optPBE-vdW predicts that V8Ir (space group I4/mmm) (remark: doubtful: it includes the strain energy of another functional's geometry) has a formation enthalpy of -0.2 eV per atom.
PET-MAD-S 1.6 (machine-learned potential) predicts that intermetallic Ti₂Mo₂Ru (space group No. 139) has a formation enthalpy of -0.5 eV per atom.
AM05 gives Hf₂Zr₃TiFeSe₂ (space group No. 8) (remark: doubtful: it includes the strain energy of another functional's geometry) a formation enthalpy of -0.7 eV per atom.
r2SCAN+D3(BJ) predicts that Sb2STe2 (space group P2/m) has a formation enthalpy of -0.2 eV per atom.
PBEsol gives calcium hexafluorotitanate (space group No. 225) a formation enthalpy of -3.7 eV per atom.
HSE06 gives ordered Ge₂.₅Si₁.₅C (space group No. 44) (remark: doubtful: it includes the strain energy of another functional's geometry) a formation enthalpy of 0.4 eV per atom.
r2SCAN+SOC predicts that rock-salt thorium mononitride (remark: doubtful: it includes the strain energy of another functional's geometry) has a formation enthalpy of -1.7 eV per atom. Experimentally, it has a formation enthalpy of -378.7 kJ/mol, or -1.962 eV/atom (cubic, 298 K).
MACE-MPA-0 (machine-learned potential) gives Li2Cu2TiS4 (space group I-42m) a formation enthalpy of -1.0 eV per atom.
PBEsol predicts that Sc4Rh8Zn2InGe (space group C2/m) has a formation enthalpy of -0.8 eV per atom.
r2SCAN+rVV10 gives intermetallic Hf₂Mn₃Ga (space group No. 194) (remark: doubtful: it includes the strain energy of another functional's geometry) a formation enthalpy of -0.2 eV per atom.
r2SCAN gives Ag3In2GaSe6 (space group C2/m) a formation enthalpy of -0.4 eV per atom.
vdW-DF2 gives Sc4AsSe3 (space group I4/mmm) (remark: doubtful: it includes the strain energy of another functional's geometry) a formation enthalpy of -1.5 eV per atom.
r2SCAN predicts that intermetallic Ca₂Mg₃ZnIn (space group No. 2) has a formation enthalpy of -0.2 eV per atom.
r2SCAN gives the magnesium zinc selenide MgZn₂Se₃ (space group No. 119) a formation enthalpy of -1.0 eV per atom.
LDA predicts that intermetallic Nb₂Co₂In (space group No. 127) (remark: doubtful: it includes the strain energy of another functional's geometry) has a formation enthalpy of -0.2 eV per atom.
r2SCAN gives Ti₃Ni₄Ge₂Si₂ (space group No. 71) a formation enthalpy of -0.7 eV per atom.
r2SCAN gives BNbO₄ (space group No. 216) a formation enthalpy of -2.6 eV per atom.
PET-OMAD-S (machine-learned potential) predicts that intermetallic TaTi₃V₆W₂ (space group No. 160) has a formation enthalpy of 0.0 eV per atom.
MACE-MPA-0 (machine-learned potential) gives MoCo3Si5 (space group P3m1) a formation enthalpy of -0.4 eV per atom.
rVV10 predicts that Mo2ReS5Te (space group Cm) has a formation enthalpy of -0.6 eV per atom.
HSE06 gives the titanium niobium germanide Ti₂NbGe (space group No. 11) a formation enthalpy of -0.4 eV per atom.
HSE06 gives K2LiAlP2 (space group Ibam) (remark: doubtful: it includes the strain energy of another functional's geometry) a formation enthalpy of -0.7 eV per atom.
PBEsol predicts that Pd2Cu (space group I4/mmm) has a formation enthalpy of -0.1 eV per atom.
rev-vdW-DF2 predicts that the lithium carbide LiC₁₂ (space group No. 191) has a formation enthalpy of -0.1 eV per atom.
rSCAN predicts that B₄P₃As (space group No. 156) (remark: doubtful: it includes the strain energy of another functional's geometry) has a formation enthalpy of -0.4 eV per atom.
HSE06 gives CsRb3F8 (space group Immm) a formation enthalpy of -1.5 eV per atom.
PBEsol gives intermetallic Mg₅Zn₄Al₄ (space group No. 87) a formation enthalpy of 0.0 eV per atom.
r2SCAN+rVV10 predicts that the silver thallium telluride AgTl₃Te₂ (space group No. 14) has a formation enthalpy of -0.3 eV per atom. Measurements on it find a formation enthalpy of -0.258 eV per atom (at 298 K, by electromotive force measurements).
PBEsol predicts that Sc3Mo4 (space group I4/mmm) has a formation enthalpy of 0.0 eV per atom.
HSE06 predicts that ordered LaCuAl₁.₅Ga₁.₅ (space group No. 5) has a formation enthalpy of -0.6 eV per atom.
LDA predicts that ordered Ca₂Pb₃As₃O₁₂Br₀.₅Cl₀.₅ (space group No. 147) (remark: doubtful: it includes the strain energy of another functional's geometry) has a formation enthalpy of -2.0 eV per atom.
MS-B86bl predicts that intermetallic Au₃Ag₂In₂ (space group No. 2) (remark: doubtful: it includes the strain energy of another functional's geometry) has a formation enthalpy of -0.1 eV per atom.